First-principles data

compound; space group; theory; result; measured
Nb4CN3; Pm-3m, #221; PBE; "calculated density 8.107 g/cm^3; mean nearest-neighbor separation 2.217 Å; unit-cell edge length a 4.434 Å; mean distance d_avg of the 6 nearest atoms from the Nb site 2.217 Å"; -
ordered LiBr0.75Cl0.25; Pm-3m, #221; PBE; "calculated density 3.140 g/cm^3; mean nearest-neighbor separation 2.716 Å; unit-cell edge length a 5.431 Å; mean distance d_avg of the 6 nearest atoms from the Li site 2.716 Å"; -
BaCoFeAs2; I-4m2, #119; PBEsol; "calculated density 7.048 g/cm^3; mean nearest-neighbor separation 2.504 Å; unit-cell edge length a 3.860 Å; cell parameter along the c axis 12.71 Å; mean distance d_avg of the 4 nearest atoms from the Fe site 2.294 Å"; -
Na2NiF6; Fm-3m, #225; PBE; "calculated density 3.196 g/cm^3; mean nearest-neighbor separation 2.005 Å; unit-cell edge length a 7.689 Å; mean distance d_avg of the 12 nearest atoms from the Na site 2.721 Å"; -
VSi3; Pm-3n, #223; PBEsol; "calculated density 4.273 g/cm^3; mean nearest-neighbor separation 2.429 Å; unit-cell edge length a 4.719 Å; mean distance d_avg of the 14 nearest atoms from the Si site 2.742 Å"; -
ordered In0.5Al0.5N; P3m1, #156; PBEsol; "calculated density 5.459 g/cm^3; mean nearest-neighbor separation 1.978 Å; unit-cell edge length a 3.318 Å; cell parameter along the c axis 16.25 Å; mean distance d_avg of the 4 nearest atoms from the In site 2.110 Å"; -
tetragonal LaOF; P4/nmm; PBE; "calculated density 5.905 g/cm^3; mean nearest-neighbor separation 2.385 Å; unit-cell edge length a 4.032 Å; cell parameter along the c axis 6.015 Å; mean distance d_avg of the 18 nearest atoms from the F site 3.297 Å"; "a = 4.091, c = 5.852 Å (γ, PbFCl type); LaOF (phase not stated): density = 6.02 g/cm³"
HgMg3S2Te2; P3m1; PBEsol; "calculated density 4.350 g/cm^3; mean nearest-neighbor separation 2.568 Å; unit-cell edge length a 4.313 Å; cell parameter along the c axis 28.09 Å; mean distance d_avg of the 4 nearest atoms from the Mg site 2.654 Å"; -
NbAs; P63mc, #186; PBE; "calculated density 6.667 g/cm^3; mean nearest-neighbor separation 2.529 Å; unit-cell edge length a 3.399 Å; cell parameter along the c axis 8.356 Å; shortest interatomic distance involving Nb 2.529 Å"; NbAs (tetragonal, I41md): density = 7.93 g/cm³
TeCrO6; Pm, #6; PBE+D3(BJ); "calculated density 3.986 g/cm^3; mean nearest-neighbor separation 1.729 Å; unit-cell edge length a 3.867 Å; unit-cell edge length b 6.124 Å; cell parameter along the c axis 5.204 Å; β (conventional cell) 111.3 °"; -
hexagonal NiSe; -; PBEsol; "calculated density 7.752 g/cm^3; mean nearest-neighbor separation 2.464 Å; unit-cell edge length a 3.652 Å; cell parameter along the c axis 5.107 Å; mean distance d_avg of the 6 nearest atoms from the Ni site 2.465 Å"; density = 7.2 g/cm³ (hexagonal, 298 K), a = 3.66 Å (β, hP4)
ZrSn2S5Se; P3m1, #156; r2SCAN+D3(BJ); "calculated density 4.473 g/cm^3; mean nearest-neighbor separation 2.585 Å; unit-cell edge length a 3.690 Å; cell parameter along the c axis 17.88 Å; mean distance d_avg of the 6 nearest atoms from the Zr site 2.567 Å"; -
Sc3Ge2N3O4; I-4m2, #119; r²SCAN; "calculated density 5.055 g/cm^3; mean nearest-neighbor separation 1.956 Å; unit-cell edge length a 3.669 Å; cell parameter along the c axis 18.85 Å; mean distance d_avg of the 5 nearest atoms from the Ge site 1.858 Å"; -
ScGaN2; R-3m; PBE; "calculated density 5.578 g/cm^3; mean nearest-neighbor separation 2.187 Å; unit-cell edge length a 3.123 Å; cell parameter along the c axis 30.17 Å; mean distance d_avg of the 6 nearest atoms from the Ga site 2.172 Å"; -
Cd3Sn3SSe5; P3m1, #156; PBE; "calculated density 4.711 g/cm^3; mean nearest-neighbor separation 2.728 Å; unit-cell edge length a 4.309 Å; cell parameter along the c axis 24.56 Å; mean distance d_avg of the 4 nearest atoms from the Sn site 2.938 Å"; -
BaPbZrHfO6; P4mm, #99; PBE; "calculated density 7.962 g/cm^3; mean nearest-neighbor separation 2.221 Å; unit-cell edge length a 4.190 Å; cell parameter along the c axis 8.436 Å; mean first-shell distance ⟨R⟩ for the Hf site 2.044 Å"; -
HfN; P63/mmc, #194; LDA; "calculated density 14.33 g/cm^3; unit-cell edge length a 3.102 Å; cell parameter along the c axis 5.351 Å; mean distance d_avg of the 6 nearest atoms from the Hf site 2.236 Å"; HfN (cubic, Fm-3m): density = 13.84 g/cm³ (theoretical)
BaPb2Ti3O9; Cmmm, #65; PBEsol; "calculated density 7.581 g/cm^3; mean nearest-neighbor separation 2.127 Å; unit-cell edge length a 5.577 Å; unit-cell edge length b 16.71 Å; cell parameter along the c axis 3.944 Å; mean distance d_avg of the 12 nearest atoms from the Pb site 2.782 Å"; -
W; Im-3m; PBEsol; "calculated density 19.47 g/cm^3; mean nearest-neighbor separation 2.731 Å; unit-cell edge length a 3.154 Å; mean distance d_avg of the 8 nearest atoms from the W site 2.731 Å"; density = 19.1 g/cm³ (given as specific gravity), a = 3.165 Å (powder, X-ray diffraction standard value)
α-Ta; -; PBEsol; "calculated density 17.01 g/cm^3; mean nearest-neighbor separation 2.842 Å; unit-cell edge length a 3.281 Å; mean distance d_avg of the 8 nearest atoms from the Ta site 2.842 Å"; density = 16.65 g/cm³ (initial density of shock-compression samples), a = 3.3 Å (bcc, 298 K)
GdSc3O6; Cm, #8; PBE; "calculated density 4.481 g/cm^3; mean nearest-neighbor separation 2.036 Å; unit-cell edge length a 13.54 Å; unit-cell edge length b 3.414 Å; cell parameter along the c axis 6.395 Å; β (conventional cell) 103.3 °"; -
YAl3B2N6; Cm; rev-vdW-DF2; "calculated density 3.569 g/cm^3; mean nearest-neighbor separation 1.694 Å; unit-cell edge length a 12.18 Å; unit-cell edge length b 2.831 Å; cell parameter along the c axis 7.896 Å; β (conventional cell) 109.7 °"; -
Al4PN3; P-43m, #215; PBE; "calculated density 2.924 g/cm^3; mean nearest-neighbor separation 2.004 Å; unit-cell edge length a 4.684 Å; mean distance d_avg of the 4 nearest atoms from the Al site 2.034 Å"; -
PdCo3; Cmmm, #65; PBEsol; "calculated density 10.14 g/cm^3; mean nearest-neighbor separation 2.536 Å; unit-cell edge length a 5.077 Å; unit-cell edge length b 7.129 Å; cell parameter along the c axis 2.563 Å; mean distance d_avg of the 12 nearest atoms from the Co site 2.541 Å"; -